Crystal & Symmetry & Case & Theory & Remark & Result & measured \\
\hline
AlB2N3 & Cm & - & DFT (PBE) & - & cell length a 5.832 Å; b-axis lattice constant 2.640 Å; cell parameter along the c axis 7.060 Å; mass density 2.840 g/cc; mean nearest-neighbour distance 1.543 Å; interaxial angle β in the conventional cell 102.8 degrees & - \\
1T-vanadium ditelluride & - & 2D sheet, N = 4 layers & PBE+D3(BJ) & - & E$_{vac}$ − E$_F$ 4.6 eV & VTe2 (P-3m1): work function 4.7 eV (film, 1 layer, (001) face, 300 K, synchrotron photoemission) \\
Ge5SiN8 & I-4 & neutral Ge vacancy (site 1 of 2), 28-atom cell, from the pure elements & DFT (PBE) & doubtful: it includes the strain energy of another functional's geometry & ΔE$_f$ 7.1 eV & - \\
WO3 & P4/nmm & neutral O interstitial, 32-atom cell, O-rich & DFT (PBEsol) & - & ΔE$_f$ 3.4 eV & - \\
rhombohedral bismuth selenide & - & 2D sheet, N = 3 layers & PBE+D3 & - & electron affinity 5.1 eV & - \\
ordered Sn$_{0.5}$Si$_{0.25}$Ge$_{0.25}$O$_2$ & Immm, No. 71 & - & r2SCAN meta-GGA & doubtful: it includes the strain energy of another functional's geometry & formation enthalpy -2.0 eV atom⁻¹ & - \\
Ti3NiSi4 & Pm & - & DFT (PBEsol) & - & formation enthalpy -0.6 eV atom⁻¹ & - \\
LiCdO$_2$ (lithium cadmium oxide) & R$\bar{3}$m, No. 166 & (11$\bar{2}$0) surface plane, 6.4-Å-thick slab & vdW-DF-C09 & doubtful: it includes the strain energy of another functional's geometry & surface energy γ 1.4 J m-2 & - \\
GaAlO3 & R-3 & (0001) surface, 8.9 Å film & MACE-MPA-0+D3(BJ) (machine-learned potential) & - & surface energy γ 1.4 J m-2 & - \\
Ge3Si3N8 & P-6 & neutral N vacancy (next to 2 Ge and 1 Si), 28-atom cell & DFT (PBE) & - & mean outward relaxation of the nearest neighbours around the defect 0.130 Å; largest displacement of a host atom 0.815 Å & - \\
tetragonal zirconium trialuminide & - & (100) surface plane, 6.0-Å-thick slab & r2SCAN meta-GGA & - & mean nearest-neighbour distance 2.823 Å; slab thickness between the outermost nuclei 4.218 Å; minimum atomic pair distance r$_{min}$ 2.783 Å & - \\
GeN$_4$SiSn & Pm, No. 6 & - & PW91 & - & calculated largest gap near E$_F$ 1.486 eV; calculated gap between the highest occupied and lowest unoccupied levels 1.486 eV & - \\
gallium oxide (Ga$_2$O$_3$) & - & slab model of the (0001) surface, thickness ≈ 9 Å, In substituted for the outermost Ga & DFT (PBE) & - & IP 5.4 eV & - \\
ordered Pt$_2$Ge$_{0.5}$Si$_{0.5}$ & C2/m, No. 12 & Sb substituting for Si, 1 out of 4 & DFT (PBE) & - & substitutional energy 1.7 eV & - \\
aluminum selenide (Al$_2$Se$_3$) & R3, No. 146 & P substituting for Se (site 2 of 4), 1 out of 24 & DFT (PBEsol) & doubtful: the moment doesn't fit the electron count, so bands are partly filled on this k-mesh & net magnetic moment of the simulation cell (spin only) 0.538 μ_B; maximum local spin moment 0.038 μ_B & - \\
CoGeNiSi & P2$_1$/m, No. 11 & (010) surface plane, 4.9-Å-thick slab & DFT (PBEsol) & - & E$_{vac}$ − E$_F$ 4.8 eV & - \\
copper diselenide (CuSe$_2$) & Pnnm, No. 58 & (100) surface plane, 7.5-Å-thick slab & DFT (PBEsol) & - & surface energy γ 0.6 J m-2 & - \\
CNTiZr & P4/mmm, No. 123 & neutral N monovacancy, vs. pure elements, 32 atoms/cell & PET-MAD-S 1.6 (machine-learned potential) & - & ΔE$_f$ 3.1 eV & - \\
MgTiTa$_2$O$_8$ (magnesium titanium tantalum oxide) & P2, No. 3 & Ru substituting for Ta (6-fold site), 1 out of 4 & DFT (PBEsol) & doubtful & maximum local spin moment 1.362 μ_B & - \\
GaAlN2 & Cm & - & DFT (PBEsol) & - & cell length a 11.55 Å; b-axis lattice constant 3.148 Å; cell parameter along the c axis 7.458 Å; interaxial angle β in the conventional cell 105.0 degrees & - \\
aluminum tantalate (AlTaO$_4$) & I4$_1$md, No. 109 & (110) surface plane, 9.2-Å-thick slab & DFT (PBEsol) & - & electron affinity 5.0 eV & - \\
ordered Ga$_{0.5}$Al$_{0.5}$Sb$_{0.5}$P$_{0.5}$ & P3m1, No. 156 & - & LAK & doubtful: it includes the strain energy of another functional's geometry & excess enthalpy over a mechanical mixture of P3m1 GaAlP$_2$ and P3m1 GaAlSb$_2$ 141.1 meV/atom & - \\
Cu-Zn-Al compound CuZnAl$_4$ & I422, No. 97 & (100) surface plane, 6.2-Å-thick slab & AM05 & - & E$_{vac}$ − E$_F$ 4.1 eV & - \\
yttrium tantalate (YTaO$_4$) & C2/m, No. 12 & Hf substituting for Ta, Hf doping level: 25% & WC & - & net magnetic moment of the simulation cell (spin only) 0.995 μ_B; maximum local spin moment 0.256 μ_B & - \\
lithium zinc phosphide (LiZnP) & - & slab model of the (110) surface, thickness ≈ 8 Å, Ag substituted for the outermost Li & r2SCAN meta-GGA & - & electron affinity 3.7 eV & - \\
iridium oxide (IrO$_2$) & P4$_2$/mnm, No. 136 & - & DFT (PBEsol) & - & formation enthalpy -0.9 eV atom⁻¹ & formation enthalpy -249.4 kJ/mol (tetragonal, 298 K) \\
monoclinic germanium phosphide & C2/m, No. 12 & 2D sheet, N = 2 layers & rev-vdW-DF2 & - & cleavage energy 0.4 J m-2 & - \\
AlGaS$_3$ (aluminum gallium sulfide) & R3c, No. 161 & - & DFT (PBE) & - & hole effective mass m$_h$* harmonically averaged over directions 0.635 m₀ & - \\
Br$_3$F$_3$Sc$_2$ & R3, No. 146 & 2D sheet, N = 3 layers & PBE0+D3(BJ) & - & calculated min. direct gap 3.674 eV & - \\
AgCs$_5$SSe$_2$ & Cm, No. 8 & - & HSE06+D3(BJ) & - & calculated band-gap energy 1.7 eV & - \\
Mg3Zn2HgO6 & C2 & (100) surface, 4.9 Å film & DFT (PBE) & - & calculated band-gap energy 1.5 eV & - \\
BeHgSe$_2$Te$_2$Zn$_2$ & Pmm2, No. 25 & - & DFT (PBEsol) & - & volume per atom 25 A^3/atom & - \\